First-principles data

Formula	Symmetry	Functional	Remark	Result	expt.
Al3PAs2	P3m1	PET-OMat-S (machine-learned potential)	-	modulus of rigidity (Hill average) 41.61 GPa; Hill Young's modulus E_H 104.6 GPa; elastic modulus C11 134.5 GPa; elastic modulus C12 44.17 GPa; elastic modulus C13 35.92 GPa; elastic modulus C33 144.5 GPa	-
La2Au4CdGe	R-3m	SevenNet-l3i5 (machine-learned potential)	doubtful: it relaxed to a cell whose proportions differ from the given one's by over 8%	modulus of rigidity (Hill average) 6.18 GPa; Hill Young's modulus E_H 18.05 GPa; elastic modulus C11 111.4 GPa; elastic modulus C12 77.78 GPa; elastic modulus C13 64.84 GPa; elastic modulus C33 72.35 GPa	-
Pb2LiO6I	Fm-3m	MACE-MPA-0 (machine-learned potential)	-	modulus of rigidity (Hill average) 22.38 GPa; Hill Young's modulus E_H 61.75 GPa; elastic modulus C11 113.2 GPa; elastic modulus C12 71.48 GPa; elastic modulus C44 23.45 GPa; VRH Poisson's ratio 0.380	-
ZnHg7Se3Te5	R3m	Stillinger-Weber (force field)	-	modulus of rigidity (Hill average) 16.32 GPa; Hill Young's modulus E_H 43.86 GPa; elastic modulus C11 71.73 GPa; elastic modulus C12 36.52 GPa; elastic modulus C13 33.23 GPa; elastic modulus C33 71.82 GPa	-
Sn3N4	P31c	PBEsol	-	modulus of rigidity (Hill average) 43.95 GPa; Hill Young's modulus E_H 117.3 GPa; elastic modulus C11 178.7 GPa; elastic modulus C12 90.31 GPa; elastic modulus C13 84.44 GPa	Sn3N4 (γ, spinel, Fd-3m): shear modulus = 64 GPa (nanoindentation)
GaInCu2O4	P-3m1	PBE	-	modulus of rigidity (Hill average) 41.68 GPa; Hill Young's modulus E_H 113.0 GPa; elastic modulus C11 171.4 GPa; elastic modulus C12 78.14 GPa; elastic modulus C13 94.62 GPa	-
Hf2TiC2N	P3m1	MACE-MPA-0 (machine-learned potential)	-	modulus of rigidity (Hill average) 184.9 GPa; Hill Young's modulus E_H 450.3 GPa; elastic modulus C11 525.7 GPa; elastic modulus C12 148.4 GPa; elastic modulus C13 135.0 GPa; elastic modulus C33 504.8 GPa	-
Ge	-	Tersoff (force field)	-	modulus of rigidity (Hill average) 57.92 GPa; Hill Young's modulus E_H 138.5 GPa; elastic modulus C11 138.3 GPa; elastic modulus C12 44.65 GPa; elastic modulus C44 66.79 GPa; VRH Poisson's ratio 0.196	shear modulus = 54.8 GPa, Young's modulus = 132 GPa, C11 = 129.2 GPa (diamond, single crystal), C12 = 48.3 GPa (diamond, 300 K), C44 = 67 GPa (diamond, single crystal), Poisson's ratio = 0.28
Ga4Co	Im-3m	MACE-MPA-0 (machine-learned potential)	-	modulus of rigidity (Hill average) 47.10 GPa; Hill Young's modulus E_H 120.0 GPa; elastic modulus C11 147.3 GPa; elastic modulus C12 58.78 GPa; elastic modulus C44 49.12 GPa; highest phonon frequency at q = 0 for the cell used in the calculation 280.0 cm^-1	-
HgZn5Te6	P3m1	Stillinger-Weber (force field)	-	modulus of rigidity (Hill average) 18.87 GPa; Hill Young's modulus E_H 50.25 GPa; elastic modulus C11 78.58 GPa; elastic modulus C12 37.76 GPa; elastic modulus C13 34.65 GPa; elastic modulus C33 76.96 GPa	-
zinc-blende GaP	F-43m	PBEsol	-	modulus of rigidity (Hill average) 52.69 GPa; Hill Young's modulus E_H 130.9 GPa; elastic modulus C11 134.0 GPa; elastic modulus C12 59.81 GPa; elastic modulus C44 66.65 GPa	shear modulus = 56.5 GPa, Young's modulus = 142 GPa, C11 = 140 GPa, C12 = 63 GPa (zincblende), C44 = 70.5 GPa (cubic, single crystal)
BiGaFe3	R-3m	PET-OMat-S (machine-learned potential)	-	modulus of rigidity (Hill average) 45.61 GPa; Hill Young's modulus E_H 116.6 GPa; elastic modulus C11 152.0 GPa; elastic modulus C12 63.94 GPa; elastic modulus C13 46.72 GPa; elastic modulus C33 167.6 GPa	-